Simulation summary

- Ge2Te3 (P1): SevenNet-l3i5 (machine-learned potential) V/N 31 Å3/atom
- SnZnY2O6 (C2/m), at 7.5 GPa: HSE06+BSE reflectance R at λ = 589 nm 12.30 %, refractive index at 589 nm 2.080
- PbIn2CoO6 (R3): DFT (r2SCAN) V/N 13 Å3/atom
- BiAt3 (R-3): vdW-DF2 (remark: doubtful) directionally averaged hole effective mass (harmonic mean) 1.605 m0
- Cs2PtI6 (Fm-3m), -0.75% biaxial strain in the (111) plane: DFT (LDA) calculated Eg 0.4 eV [experimental value: unstrained Cs2PtI6 (Fm-3m): band gap 1.3 eV (powder, experimental gap)]
- CaSrB4C4 (P4/nbm): hybrid DFT (HSE06) energy difference ΔE with respect to the I422 ordered configuration -11.52 meV/atom
- Cu5PtPd2 (Cmmm): DFT-PBEsol V/N 13 Å3/atom
- C3H12AlN (R3m), +1.2% biaxial strain in the (11-20) plane: DFT (r2SCAN) electron effective mass 1.58 m0
- Ni2Sr2As2N (C2/m), +2% uniaxial strain along [001], other dimensions held: HISS calculated Eg 0.0 eV
- RhTlS2 (R3m): PET-OMAD-S (machine-learned potential) Hill-averaged shear modulus GH 24.12 GPa, Young's modulus (Voigt–Reuss–Hill average) 64.71 GPa, elastic modulus C11 122.3 GPa, elastic modulus C12 58.23 GPa, elastic modulus C13 46.69 GPa, elastic modulus C33 81.69 GPa
- In3AgIr2Y3 (P-62m), at 8 GPa: hybrid DFT (HSE06) DOS near EF (about ±0.2 eV) 0.466 states/eV per atom
- InMn2CuTe4 (I-42m): SevenNet-0 (machine-learned potential) V/N 32 Å3/atom
- GeSnTe2 (P4/mmm): PET-OMat-S (machine-learned potential) compression modulus 42 GPa
- Nb2Ti3V4 (P-3m1): PET-OMat-S (machine-learned potential) V/N 16 Å3/atom
- VRe (P21/m): DFT (r2SCAN) shortest Re nearest-neighbour distance 2.562 Å, maximum first-shell bond length around rhenium 3.072 Å
- AlGa4As3Sb2 (Imm2), at 1 GPa: HLE16 electron effective mass 0.04 m0
- In2GaPAs2 (I-4m2): DFT (r2SCAN) formation enthalpy -0.4 eV/atom
- Al5CuCo4 (P4/mmm): DFT-PBEsol wavenumber of the lowest-lying optical phonon at the Brillouin zone centre (negative if imaginary) 102.3 cm-1
- Mg2CuAlTe4 (I-42m): SCAN electron effective mass 0.17 m0
- TiHfN2O (I4mm): DFT (r2SCAN) (remark: doubtful) electron effective mass 0.37 m0
- Cd2BaRb2S4 (C2/m): hybrid DFT (HSE06) calculated Eg (direct) 2.763 eV
- Pt5Ge (C2/m): MACE-MPA-0 (machine-learned potential) formation enthalpy -0.2 eV/atom
- AuCa2P (R3m): hybrid DFT (HSE06) elastic modulus C13 21.56 GPa, elastic modulus C33 55.58 GPa, elastic modulus C44 14.80 GPa, Poisson's ratio νH in the Hill approximation 0.290, polycrystalline P-wave velocity 3.629 km s⁻¹, aggregate shear-wave velocity VS 1.972 km s⁻¹
- Sn2CoNiSr (P4/nmm), -1% biaxial strain in the (001) plane: DFT (r2SCAN) perpendicular strain ε⊥ along the (001) normal 1.336 %
- InAg4La (Cmmm): WC calculated Eg 0.0 eV
- NiPt4Fe5 (P4/mmm), +1.5% uniaxial strain along [001]: HSE12s DOS near EF (about ±0.2 eV) 0.400 states/eV per atom, degree of spin polarisation around EF -46.50 %, maximum atom-resolved spin moment 3.551 μB
- AlKSiO4 (I-4), -0.5% biaxial strain in the (001) plane: DFT (r2SCAN) electron effective mass 0.51 m0
- MoCdN2 (P6_3mc): PET-OMAD-S (machine-learned potential) compression modulus 209 GPa
- HfLaNO2 (I2_12_12_1), at 2.5 GPa: optB88-vdW (remark: doubtful: it includes the strain energy of another functional's geometry) enthalpy relative to the Pmma phase -107.6 meV/atom
- MnLiAgAsTe4 (I-4): DFT-PBEsol DOS near EF (about ±0.2 eV) 0.199 states/eV per atom, degree of spin polarisation around EF 57.11 %, maximum atom-resolved spin moment 3.777 μB
- Cu2CeAg (P6_3/mmc): MACE-MPA-0 (machine-learned potential) elastic modulus C44 21.49 GPa, Poisson's ratio νH in the Hill approximation 0.409, polycrystalline P-wave velocity 3.248 km s⁻¹, aggregate shear-wave velocity VS 1.274 km s⁻¹, Debye temperature derived from elastic moduli 160.0 K
- Lu3FeO6 (Cmc21): PET-OMat-S (machine-learned potential) compression modulus 146 GPa